- 33R-SiC, +3% uniaxial strain along [11-20], other dimensions held: MEAM (force field) energy relative to the unstrained cell 12.18 meV/atom, uniaxial stress, positive in tension 12.30 GPa
- I3 Sb1 (space group P63, #173), -2.4% uniaxial strain along [11-20]: rev-vdW-DF2 hole mass (harmonic mean over directions) 4.161 m_e, energy relative to the unstrained cell 1.707 meV/atom, uniaxial stress, positive in tension -0.546 GPa
- As1 Sb1 Se1 Te2, 2D sheet: revTPSS ionization energy 5.0 eV
- HfO2 (space group P42/nmc), -1.2% biaxial strain in the (001) plane: PBEsol (remark: doubtful) energy relative to the unstrained cell 6.349 meV/atom
- TiHfCN (space group R3m), +1.2% uniaxial strain along [1-100]: MACE-MPA-0 (machine-learned potential) volume 11 Å³ per atom
- Ag3 Ni3 Sn2 (space group Pm, #6), +3% biaxial strain in the (001) plane: PBEsol lattice constant a 5.542 Å, lattice constant b 4.382 Å, lattice constant c 5.314 Å, density 9.695 g/cm³, mean distance to the nearest neighbour 2.614 Å, shortest distance from Ag to its first shell of neighbours 2.594 Å
- N1 Nb1 (space group Fm-3m, #225), at 7.5 GPa: PBE mean Fermi velocity 8.841 10⁵ m/s
- F5 Fe3 O1 (space group C2/m, #12): PBE+U formation energy -2.4 eV per atom
- Ta2TiCN2 (space group Pm): PBEsol density of states within about 0.2 eV of the Fermi level 0.357 states/eV per atom
- WMoTe4 (space group P-6m2): rev-vdW-DF2 bulk modulus 39 GPa
- In6 S7 (space group P21/m, #11): HSEsol theoretical band gap 0.6 eV; vs observed: band gap = 0.75 eV (intrinsic dark conductivity)
- AlGa5N6 (space group Amm2), at 1 GPa: rev-vdW-DF2 volume 13 Å³ per atom